Computed values

r²SCAN gives C54 titanium digermanide [Fddd, orthorhombic] (-0.5% uniaxial strain along [001]) a lattice constant a of 5.054 Å, a lattice parameter b of 8.632 Å, a c-axis length of 8.688 Å, a crystallographic density Dx of 6.768 g cm⁻³, an average distance from each atom to its closest neighbor of 2.608 Å and a minimum first-shell distance around Ti of 2.608 Å. When TiGe2 (Fddd) is measured, a = 8.611, b = 5.031, c = 8.789 Å (powder XRD, on the paper's own axes). When unstrained TiGe2 (TiSi2 type, Fddd) is measured, the density is 6.69 g/cm³ (X-ray).
r²SCAN gives Pb5SnS2Te4 [Pm, monoclinic] (-2.4% biaxial strain in the (100) plane) a lattice constant a of 7.960 Å, a lattice parameter b of 4.370 Å, a c-axis length of 10.87 Å, a crystallographic density Dx of 7.595 g cm⁻³, an average distance from each atom to its closest neighbor of 2.981 Å and a minimum first-shell distance around Pb of 2.875 Å.
HSE predicts that ordered Sc0.6In0.2Ga0.2N [Imm2, orthorhombic] has a lattice constant a of 3.166 Å, a lattice parameter b of 4.508 Å, a c-axis length of 15.67 Å, a crystallographic density Dx of 5.784 g cm⁻³, an average distance from each atom to its closest neighbor of 2.189 Å and a Sc–neighbour distance averaged over the 6 closest atoms of 2.240 Å.
r²SCAN predicts that ilmenite CdSnO3 [R-3] has a lattice constant a of 5.476 Å, a c-axis length of 15.02 Å, a crystallographic density Dx of 7.129 g cm⁻³, an average distance from each atom to its closest neighbor of 2.087 Å, a minimum first-shell distance around Cd of 2.229 Å and a maximum distance from Cd to its first-shell neighbors of 2.463 Å. As measured, it has a = 5.453, c = 14.96 Å. As measured, CdSnO3 (perovskite type, Pnma) has a density of 7.615 g/cm³ (X-ray cell volume).
r²SCAN predicts that Ca3AlN3 [P4/mmm, tetragonal] (+2% uniaxial strain along [001]) has a lattice constant a of 3.527 Å, a c-axis length of 9.200 Å, a crystallographic density Dx of 2.745 g cm⁻³, an average distance from each atom to its closest neighbor of 2.109 Å, a minimum first-shell distance around N of 1.751 Å and a maximum distance from N to its first-shell neighbors of 2.494 Å. When unstrained Ca3AlN3 (monoclinic, P21/c) is measured, the density is 2.993 g/cm³ (single crystal, calculated from X-ray cell).
r²SCAN predicts that ordered In0.5Ga0.5N [R-3m, rhombohedral] (at 6 GPa) has a lattice constant a of 3.115 Å, a c-axis length of 15.34 Å, a crystallographic density Dx of 8.214 g cm⁻³, an average distance from each atom to its closest neighbor of 2.174 Å, a minimum first-shell distance around In of 2.279 Å and a maximum distance from In to its first-shell neighbors of 2.279 Å.
GGA-PBEsol gives Ca2FeN2 [C2/m, monoclinic] (remark: not the ground state) a lattice constant a of 10.68 Å, a lattice parameter b of 4.908 Å, a c-axis length of 6.566 Å, a crystallographic density Dx of 3.695 g cm⁻³, an average distance from each atom to its closest neighbor of 2.028 Å and a lattice angle β of the conventional cell of 121.1 degrees.
r²SCAN gives InBiTe2 [R3m, rhombohedral] a lattice constant a of 4.458 Å, a c-axis length of 24.76 Å, a crystallographic density Dx of 6.768 g cm⁻³ and an average distance from each atom to its closest neighbor of 3.166 Å.